Calculated properties

PBE+D3(BJ) gives copper oxide (CuO) (space group P6_3/mmc) a mean atomic volume of 12.6 Å³/atom. In experiments on CuO (C2/c), the volume is 10.13 Å³/atom (diffraction).
DFT (PBEsol) predicts that TaSbO5 (space group I4mm) (at 15 GPa) has an a-axis lattice constant of 5.269 Å, a unit-cell edge length c of 8.290 Å, a ρ_calc of 5.523 g/cc, a mean NN distance of 1.846 Å, a shortest Ta–neighbor distance in the first coordination shell of 1.780 Å and a maximum distance from Ta to its first-shell neighbors of 1.886 Å.
SevenNet-0 (machine-learned potential) predicts that Sn3Si2GeS12 (space group P1) has a G_Hill of 11.05 GPa, an aggregate Young's modulus Y (VRH) of 28.23 GPa, a Poisson's ratio (Voigt–Reuss–Hill average) of 0.278, a longitudinal wave velocity of the polycrystalline aggregate of 3.394 km/s, a polycrystalline transverse sound velocity of 1.883 km/s and a θD from the mean sound velocity of 211.5 K.
DFT (PBEsol) predicts that barium zirconium titanium oxide (Ba2Zr2Ti3O12) (space group R-3) (+3% uniaxial strain along [11-20]) has a mean atomic volume of 12.7 Å³/atom.
RPBE gives ilmenite TiFeO3 (space group R-3) a total magnetic moment per atom of 0.80 μ_B/atom.
DFT (PBEsol) gives a 2D slab of tungsten molybdenum sulfide (WMoS4) (+3.2% uniaxial strain along a shortest lattice vector) a calculated smallest direct gap of 1.673 eV.
r2SCAN meta-GGA predicts that phenacite-type Ge3N4 has a calculated band gap Eg of 2.68 eV.
DFT (PBEsol) gives a 2D slab of tungsten molybdenum telluride (WMoTe4) (+1.5% uniaxial strain in its plane, at right angles to a shortest lattice vector) an E(ε) − E(0) of 2.181 meV atom⁻¹ and a σ2D (uniaxial, tensile positive) of 1.304 N/m.